Simulation summary

At the EV93 level, trirutile-type nickel tantalate shows a largest spin moment on one atom of 1.618 μB. In experiments on NiTa2O6 (P42/mnm), the ordered moment is 1.6 μB (for Ni, 1.5 K, neutron powder diffraction).
According to r2SCAN, B_Al in 2H delafossite silver aluminate (1 in 8) has a lattice constant a of 2.896 Å, a lattice constant c of 12.30 Å, a mean distance from the doped site to its 6 nearest neighbours of 1.951 Å and a change in volume per atom of 0.940 %.
At the r²SCAN+D3(BJ)-ATM level, a neutral Sn-on-Pd antisite in Sr5Pd2Sn (Fmmm) (32-atom cell, from the pure elements) shows a defect formation energy of -0.41 eV.
According to HSE06+D3(BJ), a neutral H interstitial in Al2Se3 (P3m1) (45-atom cell, Se-rich) (remark: doubtful: it includes the strain energy of another functional's geometry) has a defect formation energy of 1.34 eV.